{"compound": "CuFeCoAu", "space_group": "Pmm2, no. 25", "method": "PBE", "average DOS within approximately ±0.2 eV of the Fermi level [states/eV per atom]": 0.605, "average Fermi velocity [10⁵ m/s]": 4.180, "spin polarization P close to the Fermi level [%]": -45.57, "highest spin moment of any atom [Bohr magnetons]": 2.856}
{"compound": "face-centered cubic Ir", "experiment": "shear modulus = 209 GPa (polycrystal, 298 K), Young's modulus = 528 GPa, C11 = 600 GPa (fcc, single crystal, 298 K), C12 = 242 GPa (single crystal, 300 K)", "method": "PBEsol", "average DOS within approximately ±0.2 eV of the Fermi level [states/eV per atom]": 0.897, "average Fermi velocity [10⁵ m/s]": 8.001, "G_VRH [GPa]": 243.6, "Hill-averaged Young's modulus [GPa]": 604.3, "C11 [GPa]": 646.5, "C12 [GPa]": 258.4}